DFT-r2SCAN gives magnesium bismuthate [P4<sub>2</sub>/mnm, no. 136] a formation energy from the elements of -1.39 eV/atom.
DFT-r2SCAN predicts that orthorhombic perovskite calcium iridate has a formation energy from the elements of -1.86 eV/atom.
linear response in r²SCAN predicts that NiAl2 [Fm-3m] (spin-orbit: if heavy) has a dimensionless e-ph coupling constant of 0.33.
time-dependent r²SCAN gives Na4SiO4 [P-1] an energy of the dominant peak in the electron energy-loss spectrum from time-dependent DFT of 20.7 eV.
DFT-r2SCAN predicts that tetragonal zircon BiVO4 [I41/amd] has a r2SCAN phonon thermal conductivity in the a direction at room temperature from Boltzmann transport theory of 1.60 W/(m·K), a BTE-calculated b-direction phonon thermal conductivity κ<sub>ph</sub> at room temperature in r2SCAN of 1.60 W/(m·K), a lattice thermal conductivity along the c axis at room temperature (BTE, r2SCAN) of 2.50 W/(m·K), a thermal-conductivity-weighted median phonon mean free path at room temperature from r2SCAN BTE calculations of 3.9 nm, an isotopically pure average lattice thermal conductivity at room temperature (r2SCAN, BTE) of 1.90 W/(m·K) and a r2SCAN BTE 4ph share of heat-carrying phonon scattering at room temperature of 18.0 %. In experiments on BiVO4 (C2/c), the thermal conductivity is 1.74 W/(m K) (polycrystal, 96% dense, 295 K, laser flash diffusivity with DSC heat capacity).
DFT-r2SCAN gives Ba<sub>2</sub>YInTe<sub>5</sub> [Cmc2<sub>1</sub>, no. 36] a formation energy from the elements of -1.58 eV/atom.
r²SCANh, of the electrons alone, at long wavelengths predicts that wollastonite (CaSiO3) [P-1] has a refractive index anisotropy (Δn) of 0.015 and an optical index n of 1.625. Experiment gives it a size of the birefringence of 0.014 (wollastonite, triclinic, at 589 nm, natural mineral) and a refractive index of 1.632 (wollastonite, at 589 nm, single listed value).
r²SCAN+rVV10 predicts that zirconium orthogermanate [I4<sub>1</sub>/a, no. 88] has a maximum acousto-optical figure of merit n⁶p²/(ρv³) for longitudinal sound waves of 1.26 10⁻¹⁵ s³/kg, a largest Brillouin scattering figure of merit n⁷p²/ρv of 56.9 10⁻⁹ m² s/kg, a pressure coefficient of the mean refractive index of -1.15 10⁻³ per GPa and a max. stress optical coefficient (SOC) of 5.19 per TPa.